CsMoO(P2O7) (P21/c): calculated and measured properties

Volume. Calculations give 15.42 Å³/atom with r2SCAN+U. Experiment gives 15.10 Å³/atom (diffraction).